Q: What does r²SCAN give for FrK₂F₃ (P3̄m1, trigonal) (remark: doubtful)?
A: The directionally averaged hole effective mass (harmonic mean) is 4.222 m_e.

Task: estimate the AK13 result for defect zinc blende Si₃P₄.
Answer: CBM effective mass 0.41 m_e

Q: What does DFT-LDA give for WMoS₃Se (P3m1, trigonal) (ε_[0001] = +1.2%, uniaxial)?
A: The energy relative to the unstrained structure is 0.208 meV atom⁻¹ and the σ (uniaxial, tension positive) is 0.593 GPa.

Q: What does SevenNet-0 (machine-learned potential) give for Mg₂PtZn (P6₃/mmc, hexagonal)?
A: The V/N is 17.9 Å3/atom.

Q: What does HSE give for BaGaAlSe4 (P4/nbm) (-1.5% biaxial strain in the (001) plane)?
A: The strain perpendicular to the (001) plane is 0.550 %.

Task: estimate the DD-RSH-CAM result for TlGaF6 (R-3).
Answer: computed band gap 8.39 eV

Q: What does rev-vdW-DF2 give for Al₄InP₄Sb (I4̄, tetragonal) (remark: doubtful)?
A: The CBM effective mass is 0.34 m_e.

Task: estimate the GGA-PBEsol result for HfTi₂C₂N (P3m1, trigonal).
Answer: resistivity ρ at 300 K 12.3 μΩ·cm

Task: estimate the r²SCAN result for Al₃P₂As (C222, orthorhombic) (at 4.5 GPa).
Answer: lattice parameter a 5.452 Å, lattice parameter b 16.35 Å, lattice parameter c 5.452 Å, crystal density 2.976 g/cm^3, ⟨d_NN⟩ 2.349 Å and shortest P–neighbor distance in the first coordination shell 2.338 Å

Task: estimate the GGA-PBEsol result for AuBiOS (Cmme, orthorhombic).
Answer: Debye temperature (elastic) 210.5 K

Task: estimate the SevenNet-0 (machine-learned potential) result for CaBiO3 (R3).
Answer: arithmetic mean of the Voigt and Reuss shear moduli 36.79 GPa, isotropic Young's modulus in the Voigt–Reuss–Hill (VRH) scheme 96.03 GPa, stiffness matrix element C11 150.1 GPa, stiffness matrix element C12 78.16 GPa, stiffness matrix element C13 54.00 GPa and stiffness matrix element C33 96.21 GPa

Task: estimate the HSE result for B2 NiMn (Pm3̄m, cubic) (ε_[111] = +3%, uniaxial).
Answer: minimum optical phonon frequency ω_min at the Γ point (imaginary modes negative) 226.0 cm-1

Task: estimate the GGA-PBEsol result for SnGe₄Si (Imm2, orthorhombic).
Answer: V/N 24.2 Å3/atom

Task: estimate the PET-MAD-S 1.6 (machine-learned potential) result for Zn2PBr (I-42d).
Answer: V/N 23.4 Å3/atom

Q: What does HISS give for Co₃Ni (Pm3̄m, cubic) (at 4.5 GPa) (remark: without LO-TO splitting)?
A: The highest phonon wavenumber at q = 0 (without LO–TO splitting) is 324 cm-1.

Task: estimate the LC-ωPBE result for Ga4PAs2Sb (I-4) (-2% uniaxial strain along [110]) (remark: without LO-TO splitting).
Answer: highest phonon wavenumber at q = 0 (without LO–TO splitting) 388 cm-1

Q: What does GGA-PBEsol give for SrAuCuSi₂ (I4̄m2, tetragonal) (remark: without LO-TO splitting)?
A: The highest phonon wavenumber at q = 0 (without LO–TO splitting) is 376 cm-1.

Q: What does r²SCAN give for Cs2P2SO5 (Imm2) (-2% biaxial strain in the (001) plane)?
A: The computed minimum direct band gap is 4.742 eV.

Q: What does DFT-LDA give for TaRuCu₄ (F4̄3m, cubic)?
A: The computed band gap is 0.00 eV.

Task: estimate the r2SCAN+SOC result for CaCu2Se2 (P-3m1).
Answer: directionally averaged hole effective mass (harmonic mean) 0.310 m_e

Q: What does SevenNet-0 (machine-learned potential) give for Pb4SiGe3 (P3m1) (-2.25% biaxial strain in the (10-10) plane, other dimensions held)?
A: The energy relative to the unstrained structure is 7.705 meV atom⁻¹ and the average in-plane stress (tensile positive) is -1.730 GPa.

Q: What does PET-MAD-S 1.6 (machine-learned potential) give for Rb₃ZnF₆ (P1̄, triclinic)?
A: The heat of formation is -2.63 eV/atom.

Task: estimate the r²SCAN result for MnGa₂S₂O₂ (C2, monoclinic) (remark: not the ground state).
Answer: highest Γ-point phonon frequency of the simulation cell 619.2 cm-1 and enthalpy of mixing ΔH_mix from the I4̄ end members MnGa₂S₄ and MnGa₂O₄ 36.41 meV atom⁻¹

Q: What does GGA-PBEsol give for Ag₃SO₄F (P4̄3m, cubic) (ε_[110] = -2%, uniaxial)?
A: The energy relative to the unstrained structure is 0.195 meV atom⁻¹ and the σ (uniaxial, tension positive) is -0.233 GPa.

Task: estimate the mBEEF result for HfTiAg (P4/nmm, tetragonal).
Answer: V/N 18.4 Å3/atom

Q: What does MS1 give for GaAs (P63/mmc) (remark: doubtful)?
A: The ⟨v_F⟩ is 8.448 10⁵ m/s.

Q: What does OFR2 give for MgPt₅P (P4/mmm, tetragonal)?
A: The average DOS within approximately ±0.2 eV of the Fermi level is 0.424 states/eV per atom.

Task: estimate the GGA-PBEsol result for TaVGa (Imma) (+1% biaxial strain in the (100) plane, other dimensions held).
Answer: average DOS within approximately ±0.2 eV of the Fermi level 0.753 states/eV per atom, energy relative to the unstrained structure 4.148 meV atom⁻¹ and average in-plane stress (tensile positive) 4.385 GPa

Q: What does SCAN+rVV10 give for FeF₄ (Cmmm, orthorhombic) (remark: not the ground state)?
A: The computed band gap is 0.97 eV.

Q: What does rVV10 give for AsScSeTe₂ (R3̄m, rhombohedral)?
A: The V/N is 28.3 Å3/atom.

Task: estimate the HSE result for MgHfZn (P4/nmm).
Answer: stiffness matrix element C33 85.92 GPa, stiffness matrix element C44 71.17 GPa, VRH Poisson's ratio 0.227, longitudinal sound speed in the polycrystalline material 4.117 km s⁻¹, aggregate shear-wave velocity V_S 2.448 km s⁻¹ and Debye temperature (elastic) 299.3 K

As measured, unstrained BN (P-6m2) has an optical gap of 6.04 eV (deep-UV cryogenic micro-photoluminescence of the exciton).
Task: estimate the DD-PBE0 result for BN (P6̄m2, hexagonal) (ε_[0001] = +0.5%, uniaxial).
Answer: computed band gap 6.48 eV